First-principles data

According to r2SCAN, Ta₄CoNi [#97] has a volume of 15.4 Å3/atom. At the r2SCAN level, AuW₂₃N₄₈ [#1] shows a calculated density of 5.83 g/cc, a signed distance to the hull of all other phases (positive above) of 296 meV/atom and a crystal binding energy relative to isolated atoms of 5.94 eV per atom. At the r2SCAN level, Zr₃Ru₃Ge₂B [#189] shows a ΔEf of -0.83 eV per atom. At the r²SCAN+rVV10 level, Ti₂GaN(20-21) surface [#194] shows a γ_surf of 2.16 J/m2. At the r²SCAN+rVV10 level, InGa2AlO6 [P-1] shows a volume of 10.9 Å3/atom. According to r2SCAN, KGdPdO3 [C2/m] has a volume of 15.1 Å3/atom. In the lab, it shows a volume of 15.04 Å³/atom (294 K, diffraction). According to r2SCAN, chromium(III) phosphide [#62] has a bulk modulus B of 86 GPa. According to r²SCAN+rVV10, the neutral germanium vacancy in ScGeTe₃ [#162] has a change in net spin moment caused by a single vacancy of 0.00 Bohr magnetons. At the r2SCAN level, Cu9Ag [Pmmm] shows a ΔE_ads(H₂O) at the r²SCAN level of -0.49 eV, a ΔE_ads(NH₃) at the r²SCAN level of -0.75 eV and an adsorption energy of H₂O relative to that of NH₃ at the r²SCAN level of 0.257 eV. At the r²SCAN+rVV10 level, ZnBeGe₂N₄(110) surface [#82] (remark: from the mean of two faces 0.6 eV apart) shows an electron affinity at the semilocal level of 3.48 eV and an IE (semilocal DFT) of 6.34 eV. At the HSE06 level, rutile hafnium(IV) oxide [#136] shows a ΔEf of -3.60 eV per atom. As measured, HfO2 (phase not stated) has a formation enthalpy of -1113 kJ/mol (298 K). At the r2SCAN level, Sr2CeO4 [Pbam] shows a volume of 16.3 Å3/atom. At the r2SCAN level, the (105) surface of Ta3Os2 [I4/mmm] shows a γ_surf of 2.33 J/m2. At the PBEsol level, W₃Re [#225] shows a volume of 15.4 Å3/atom. According to r²SCAN+rVV10, Pb₃TiO₆ [#12] has a modulus of rigidity of 55 GPa and an E-modulus of 147 GPa. At the HSE06 level, CeTh₂O₆ [#71] shows a calculated band gap Eg of 3.49 eV.